DFT results

formula & space group & functional & cell volume per atom [Å3/atom] & experimental value \\
\hline
Ba6N3ClF2 & P-3m1 & r2SCAN+rVV10 & 24 & - \\
MoZn$_{9}$ & Cmmm, No. 65 & DFT (r2SCAN) & 14 & - \\
Li$_{7}$B$_{2}$ & P$\bar{6}$m2, No. 187 & DFT (r2SCAN) & 17 & - \\
Mo$_{3}$O$_{9}$·H$_{2}$O & Cm, No. 8 & r2SCAN+rVV10 & 12 & - \\
Ba$_{2}$NH & P$\bar{3}$m1, No. 164 & r2SCANh & 23 & Ba2NH (R-3m): volume = 23.97 Å³/atom (293 K, diffraction) \\
Ca3Zn2 & P4/mbm & DFT (r2SCAN) & 29 & - \\
PbBi$_{2}$PdSe$_{4}$ & R$\bar{3}$m, No. 166 & rev-vdW-DF2 & 26 & - \\
CdI2-type HfS$_{2}$ & - & r2SCAN+D4 & 23 & - \\
SrAl4O7 & C2/c & r2SCAN+rVV10 & 13 & volume = 13.03 Å³/atom (diffraction) \\
CsZnScSe$_{3}$ & Cmcm, No. 63 & DFT (r2SCAN) & 28 & - \\
Li$_{2}$CaMg$_{3}$ & P6/mmm, No. 191 & DFT (r2SCAN) & 25 & - \\
RbAu$_{3}$Se$_{2}$ & P$\bar{3}$m1, No. 164 & DFT (r2SCAN) & 30 & volume = 28.17 Å³/atom (diffraction) \\